First-principles data

Crystal	Symmetry	System	Method	Remark	Result	measured
trigonal cesium silver hafnium fluoride (CsAgHfF6)	P312, trigonal	sheared by +2.25% between the [1-100] and [11-20] axes	GGA-PBEsol	-	frequency of the lowest Γ-point optical mode (negative values denote imaginary frequencies) 28.58 cm^-1	-
NaLiTa2S4	P-3m1	-	mBEEF	-	CBM effective mass 0.56 m₀	-
Al3P2As	I-4m2	at 1 GPa	GGA-PBEsol	-	cell volume per atom 21.0 Å3/atom	-
trigonal cadmium selenide (CdSe)	P3_121, trigonal	-	GGA-PBEsol	doubtful: the cell may not be fully relaxed	volumetric mass density 6.353 g/cc; mean nearest-neighbor separation 2.654 angstrom; a 4.214 angstrom; mean distance d_avg of the 4 nearest atoms from the Se site 2.662 angstrom	CdSe (cadmoselite, P63mc): density 5.6738 g/cm³ (X-ray density)
chalcopyrite AlCuSe2	-	+0.75% uniaxial deformation along [110]	HSE	-	frequency of the lowest Γ-point optical mode (negative values denote imaginary frequencies) 62.74 cm^-1	-
tetragonal Nb-Cu-Ag compound Nb8Cu3Ag	I4mm, tetragonal	-	GGA-PBEsol	-	polycrystalline longitudinal elastic wave velocity vl 4.994 km/s; transverse sound velocity vt of the polycrystalline aggregate 1.951 km/s; Debye temperature derived from elastic moduli 260.7 K	-
orthorhombic NaO2Cl	Cmcm, orthorhombic	-	r2SCAN+D4	-	CBM effective mass 1.20 m₀	-
CsZnTlH4	I4mm	-	WC	-	calculated minimum direct energy gap 2.182 eV	-
tetragonal ZnMgSi2Sb4	I-4, tetragonal	-	PET-OMAD-S (machine-learned potential)	-	cell volume per atom 28.5 Å3/atom	-
trigonal WTaS3Te	P3m1, trigonal	-	rVV10	-	electronic density of states near the Fermi level (within about 0.2 eV) 0.476 states/eV per atom; G_Hill 30.04 GPa; Young's modulus (Voigt–Reuss–Hill average) 76.17 GPa; second-order elastic constant C11 178.9 GPa; second-order elastic constant C12 46.50 GPa; second-order elastic constant C13 13.06 GPa	-
K2AlGaTe4	I-42m	-	HSE	-	cell volume per atom 32.9 Å3/atom	-
tetragonal Ti-Ir-Cu compound TiIrCu2	P4/mmm, tetragonal	-	r²SCAN	-	volumetric mass density 11.57 g/cc; mean nearest-neighbor separation 2.584 angstrom; a 3.654 angstrom; unit-cell edge length c 3.946 angstrom; mean distance d_avg of the 12 nearest atoms from the Cu site 2.654 angstrom	-
trigonal zirconium selenide (Zr2Se)	P-3m1, trigonal	-	r²SCAN	-	cell volume per atom 22.0 Å3/atom	Zr2Se (Pnnm): volume 19.98 Å³/atom (diffraction)
rhombohedral TaS2H	R3m, rhombohedral	-	SCAN+rVV10	-	E_f -1.00 eV per atom	-
monoclinic Al3GaP3Sb	Cm, monoclinic	-1% uniaxial deformation along [010]	PET-OMat-S (machine-learned potential)	-	frequency of the lowest Γ-point optical mode (negative values denote imaginary frequencies) 59.01 cm^-1	-
hexagonal Mg-Ti compound MgTi5	P-6m2, hexagonal	at p = 5 GPa	r²SCAN	without LO-TO splitting	highest phonon wavenumber at q = 0 (without LO–TO splitting) 300 cm^-1	-
orthorhombic ordered Ta0.5Nb1.5Au	Amm2, orthorhombic	-	GGA-PBEsol	-	electronic density of states near the Fermi level (within about 0.2 eV) 0.626 states/eV per atom; G_Hill 54.95 GPa; Young's modulus (Voigt–Reuss–Hill average) 150.8 GPa; νH 0.372; polycrystalline longitudinal elastic wave velocity vl 4.424 km/s; transverse sound velocity vt of the polycrystalline aggregate 1.998 km/s	-
Mg5S4Te	I-4m2	+2% biaxial strain in the (001) plane	r²SCAN	-	strain-induced change in total energy 2.650 meV per atom; average in-plane normal stress (+ tensile, − compressive) 0.837 GPa	-
In5GaS8	I-4	+2% uniaxial strain along [110], other dimensions held	GGA-PBEsol	without LO-TO splitting	highest phonon wavenumber at q = 0 (without LO–TO splitting) 318 cm^-1	-
tetragonal Mg-Ta-Sn compound MgTa2Sn	P4/mmm, tetragonal	same cell size and shape as MgZr2Sn	HSE	-	calculated energy band gap 0.00 eV	-
MgHgO2	R-3m	+2% uniaxial strain along [1-100], other dimensions held	PBEsol+D3(BJ)	-	strain-induced change in total energy 2.283 meV per atom; applied uniaxial stress (σ > 0 for tension) 2.790 GPa	-
rhombohedral ordered PbSi0.25Ge0.75	R3m, rhombohedral	same cell size and shape as Sn4SiGe3	GGA-PBEsol	-	calculated energy band gap 0.00 eV	-
monoclinic Ga2S3	-	ε_biax = -1.2% in the (001) plane	r²SCAN	-	frequency of the lowest Γ-point optical mode (negative values denote imaginary frequencies) 73.64 cm^-1; mean electronic dielectric constant ε∞ 5.547; mean long-wavelength refractive index 2.355	unstrained Ga2S3 (γ, F-43m): electronic permittivity 5.8 (298 K, infrared reflectivity)
MgHgTeSe	Cm	-	LDA	-	cell volume per atom 29.8 Å3/atom	-